| Compound | Symmetry | System | Method | Remark | Result | measured |
|---|---|---|---|---|---|---|
| ZnSnBi2 | R3m, #160 | +4.5% shear, axes [11-20] and [0001] | PBEsol | - | near-Fermi-level density of states (DOS, window half-width ≈ 0.2 eV) 0.163 states/eV per atom; ⟨v_F⟩ 5.914 10⁵ m/s; total energy per atom referenced to zero strain 2.364 meV per atom; shear stress σ_s 0.499 GPa | - |
| Sn3SSe2 | Immm, #71 | - | PET-MAD-S 1.6 (machine-learned potential) | - | incompressibility 51 GPa | - |
| Fe3O4 | Fd-3m | -1.6% biaxial strain in the (110) plane | TPSS | not the ground state | near-Fermi-level density of states (DOS, window half-width ≈ 0.4 eV) 0.696 states/eV per atom; spin polarisation near the Fermi level -95.22 %; highest spin magnetic moment among all atomic sites 3.490 μB | unstrained Fe3O4 (Fd-3m): ordered moment 3.82 μB (single crystal, for Fe, 298 K, A (tetrahedral) site, 1.2% Ti, room temperature uncertain) |
| ordered InSe0.5S0.5 | R3m, #160 | - | MACE-MPA-0+D3(BJ) (machine-learned potential) | - | formation energy per atom -0.5 eV per atom | - |
| GaAlN2 | P3m1 | +2% uniaxial strain along [0001] | PBEsol | - | theoretical lowest direct bandgap 2.537 eV | - |
| AgTlB4C4 | P2/m, #10 | - | PBE | - | near-Fermi-level density of states (DOS, window half-width ≈ 0.2 eV) 0.256 states/eV per atom | - |
| InScN2 | P3m1 | on the lattice of InAlN2 | LDA | - | conduction-band effective mass 0.28 m₀ | - |
| GaSbSeTe2 | - | two-dimensional crystal | PBEsol | - | min. optical phonon freq. at Γ (imag. as negative) -25.25 cm-1 | - |
| MnFeCo3Pd3 | Pmmm, #47 | - | LDA | doubtful | net spin moment 1.2 μ_B/atom | - |
| ZrCl4 | P2/c | -1% uniaxial strain along [100] | PBE+D3(BJ) | - | mean atomic volume 27 Å^3/atom | unstrained ZrCl4 (P2/c): volume 27.82 Å³/atom (diffraction) |
| GaZnAlO4 | R3m, #160 | - | PBEsol | - | density 5.186 g/cm³; average nearest-neighbor distance 1.926 Å; unit cell dimension a 3.124 Å; lattice parameter c 25.70 Å; average Ga-site bond length (3 nearest neighbors) 1.804 Å | - |
| Ca2CuFeO4 | P4/mmm, #123 | (001)-plane biaxial strain: +1.2% | PBE+rVV10L | - | net spin moment 0.4 μ_B/atom | - |
| CdTe | P6_3/mmc, #194 | - | PBEsol | - | mean atomic volume 27 Å^3/atom | CdTe (F-43m): volume 34.01 Å³/atom (diffraction) |
| NaCl-type InP | - | - | SevenNet-l3i5 (machine-learned potential) | - | Hill shear modulus 26.29 GPa; modulus of elasticity (Hill average) 70.66 GPa; C11 123.9 GPa; C12 50.99 GPa; C44 21.08 GPa | InP (F-43m): shear modulus 34 GPa; InP (zincblende, F-43m): Young's modulus 93.8 GPa (isotropic polycrystal average) |
| Ca2Mg4SbBi3 | P3m1, #156 | fixed Ca2Mg4AsBi3 cell | PBEsol | - | hole effective mass (harmonic mean over directions) 0.159 m₀ | - |
| Hf3Mo3C2N4 | P3m1, #156 | - | PET-MAD-S 1.6 (machine-learned potential) | - | mean atomic volume 11 Å^3/atom | - |
| NbMoSe4 | - | sheet | RPBE | - | formation energy per atom -0.7 eV per atom | - |
| Hf5Si3 | P6_3/mcm, #193 | - | PBEsol | - | mean atomic volume 18 Å^3/atom | - |
| PbCdSSe | P3m1, #156 | +0.5% uniaxial deformation along [11-20] | PBEsol | - | mean atomic volume 25 Å^3/atom | - |
| beta-MnO2 | P4_2/mnm, #136 | - | PBEsol | not the ground state | net spin moment 1.0 μ_B/atom | - |
| Sc2BAlN4 | P4/mmm, #123 | - | PBEsol | - | formation energy per atom -0.8 eV per atom | - |
| HfSi4C3Ge2 | I-4m2, #119 | -1% uniaxial deformation along [001] | LDA | - | near-Fermi-level density of states (DOS, window half-width ≈ 0.2 eV) 0.286 states/eV per atom | - |
| Ba2TiSnO6 | Pmm2, #25 | (001)-plane biaxial strain: -1.5% | MACE-MPA-0 (machine-learned potential) | - | total energy per atom referenced to zero strain 5.805 meV per atom; average in-plane normal stress (+ tensile, − compressive) -4.565 GPa | - |
| Sc2InAlN4 | Pmmm | at 15 GPa | PBEsol | doubtful | average ε_∞ 10.43; direction-averaged n(0) 3.230 | - |
| Al2GaAs3 | Imm2, #44 | - | LDA | - | mean atomic volume 22 Å^3/atom | - |
| L12 Pt3Cd | - | - | PBE | - | near-Fermi-level density of states (DOS, window half-width ≈ 0.2 eV) 0.955 states/eV per atom; ⟨v_F⟩ 4.155 10⁵ m/s; Hill shear modulus 51.26 GPa; modulus of elasticity (Hill average) 141.1 GPa; C11 232.4 GPa; C12 168.0 GPa | - |
| PdNi3Si4 | Pm | - | PET-OMat-S (machine-learned potential) | without LO-TO splitting | highest-frequency Γ mode without LO–TO splitting 405 cm-1 | - |
| Ba4Co2Cr2O9 | Fmm2 | - | PBE+U | - | highest spin magnetic moment among all atomic sites 2.900 μB | - |
| Zn2PH | P-6m2, #187 | pressure: 6 GPa | r2SCAN | - | mean atomic volume 15 Å^3/atom | - |
| RuMo | P4/mmm, #123 | - | LDA | - | near-Fermi-level density of states (DOS, window half-width ≈ 0.2 eV) 1.096 states/eV per atom; ⟨v_F⟩ 5.843 10⁵ m/s | - |
| ordered Ga0.5Al0.5As0.5Sb0.5 | P3m1, #156 | - | PBE+D3(BJ) | - | theoretical E_gap 0.3 eV | - |
| PtP2SnSe6 | C2, #5 | -0.5% uniaxial deformation along [001] | LDA | - | theoretical E_gap 0.5 eV | - |